Computed values

r2SCAN+D4 predicts that the (10$\bar{1}$0) wurtzite mercury sulfide surface (7.2 Å film) has an ionization potential (IP) of 5.74 eV. As measured, HgS (phase not stated) has an ionisation energy of 5.9 eV (photoelectric threshold). DFT-PBE predicts that the (10$\bar{1}$0) 2H-silicon carbide surface in P6$_{3}$mc (10.7 Å film, hydrogen-capped) has an ionization potential (IP) of 4.98 eV. DFT-PBE predicts that the (11$\bar{2}$0) hexagonal tungsten trioxide surface in P6/mmm (12.3 Å film) has an ionization potential (IP) of 6.47 eV. DFT-PBE gives the neutral Te vacancy (V$_{Te}$) (6-fold site) in a sheet of ordered Sb$_{2}$S$_{1.5}$Te$_{1.5}$ (20-atom cell) an ionization potential (IP) of 5.54 eV. PBE+D3(BJ) gives the (100) surface of In3Ga2As4Sb in Imm2 (6.4 Å film) an ionization potential (IP) of 4.69 eV. HSE06@PBE gives a (110) film of PbSe (about 13 Å thick, with Cd for the outermost Pb) an ionization potential (IP) of 5.43 eV. vdW-DF-C09 predicts that a two-dimensional (2D) nanosheet of GeBiSbTe4 in R3m, #160 (2 layers) (remark: doubtful) has an ionization potential (IP) of 4.81 eV. DFT-PBE predicts that the (11$\bar{2}$0) barium antimonate surface in P$\bar{3}$1m (5.4 Å film) has an ionization potential (IP) of 6.23 eV. DFT-r2SCAN predicts that the (110) α-copper indium diselenide surface (6.2 Å film) has an ionization potential (IP) of 5.33 eV. When CuInSe2 (I-42d) is measured, the ionisation energy is 5.65 eV (single crystal, (011) face, photoelectron spectroscopy). DFT-PBE gives a sheet of Sb4SeTe5 an ionization potential (IP) of 4.97 eV. DFT-PBEsol predicts that the (111) surface of antifluorite K2PtCl6 in Fm-3m (17.3 Å film) has an ionization potential (IP) of 6.69 eV. DFT-r2SCAN gives the (110) zinc blende copper(I) chloride surface (11.2 Å film) an ionization potential (IP) of 5.57 eV. DFT-PBEsol predicts that the (110) surface of AgTaS3 in Cmcm (6.5 Å film) has an ionization potential (IP) of 5.43 eV. LAK predicts that the (010) surface of Ta2O5 in Cmmm (19.7 Å film) has an ionization potential (IP) of 5.93 eV. DFT (LDA) gives a nanosheet of tungstenite (tungsten disulfide) in P6$_{3}$/mmc (4 layers) an ionization potential (IP) of 5.33 eV. When WS2 (R3m) is measured, the ionisation energy is 5.74 eV (film, 1 layer). DFT-PBEsol predicts that a nanosheet of W$_{2}$MoS$_{6}$ in Cm (2 layers) (remark: doubtful) has an ionization potential (IP) of 5.16 eV. PBE+D3(BJ) predicts that a nanosheet of CdSnS$_{2}$ in R3m (1 layer) (remark: doubtful) has an ionization potential (IP) of 5.50 eV. PBEsol+D3(BJ) gives the (11-20) surface of AgBiPI in R3m (8.1 Å film) an ionization potential (IP) of 4.92 eV. HSE06@PBE gives a sheet of MgCd2Cl6 in P-31m (1 layer) an ionization potential (IP) of 8.92 eV. optB86b-vdW predicts that neutral Hf on the Ti site (Hf$_{Ti}$) in a sheet of ordered Hf$_{0.5}$Ti$_{0.5}$S$_{2}$ (36-atom cell) has an ionization potential (IP) of 6.25 eV. r2SCAN+D3(BJ)-ATM predicts that the (110) surface of Ga2AlSb3 in C2221 (17.4 Å film) has an ionization potential (IP) of 4.75 eV. PBE+D4 predicts that a nanosheet of bismuth bromide in C2/m (1 layer) has an ionization potential (IP) of 7.16 eV. optB88-vdW predicts that the (010) surface of Ge5SSe2Te2 in Cm (8.0 Å film) has an ionization potential (IP) of 4.99 eV. DFT-PBEsol predicts that the (11$\bar{2}$0) GaAlO$_{3}$ surface in R3c (4.9 Å film) has an ionization potential (IP) of 6.84 eV.